First-principles data

* BaPbAl<sub>4</sub>S<sub>8</sub> (#89), +1.5% biaxial strain in the (100) plane: DFT-LDA calculated E<sub>g</sub>^dir 2.902 eV
* octafluoronaphthalene (C<sub>10</sub>F<sub>8</sub>): HSE06+D3 atomic volume 12 Å³/atom; vs experiment: volume 11.76 Å³/atom (100 K, diffraction)
* Ti<sub>4</sub>CrN<sub>5</sub> (#166), on the lattice of Hf4CrN5: GGA-PBEsol DOS within ~0.2 eV of E<sub>F</sub> 0.499 states/eV per atom, near-E<sub>F</sub> spin polarization -0.23 %, highest spin moment of any atom 2.316 μB
* MnFePtNi<sub>5</sub> (#123): r2SCAN meta-GGA DOS within ~0.2 eV of E<sub>F</sub> 0.487 states/eV per atom, near-E<sub>F</sub> spin polarization -39.35 %, highest spin moment of any atom 3.651 μB
* ZrTiSe<sub>2</sub>H<sub>2</sub>Br<sub>2</sub> (#160), -1.5% biaxial strain in the (0001) plane: rev-vdW-DF2 elastic strain energy 5.116 meV per atom, mean in-plane stress (negative in compression) -3.046 GPa
* Sc2Ge2O7 (C2/m), at 9 GPa: r2SCAN meta-GGA bulk modulus K 173 GPa
* TiNb<sub>5</sub>NiPt (#25): HSE06 hybrid DFT calculated band gap E<sub>g</sub> 0.0 eV
* C4H6O2 (P21/c): r2SCAN+D4 (remark: doubtful: the cell isn't fully relaxed) atomic volume 8 Å³/atom; vs experiment: volume 8.96 Å³/atom (180 K, diffraction)
* Na<sub>2</sub>MnTeO<sub>6</sub> (#146), spins alternating (0001) planes: TM highest spin moment of any atom 2.707 μB
* V<sub>2</sub>Si (#139): GGA-PBEsol DOS within ~0.2 eV of E<sub>F</sub> 0.594 states/eV per atom, average band velocity magnitude at E<sub>F</sub> 3.343 10⁵ m/s
* ZnInGaO4 (Imma): HSE06 hybrid DFT atomic volume 12 Å³/atom
* TiRuRhAl (#216), -2.4% biaxial strain in the (110) plane: MS0 (remark: doubtful: so small a gap may close between the k-points) calculated band gap E<sub>g</sub> 0.1 eV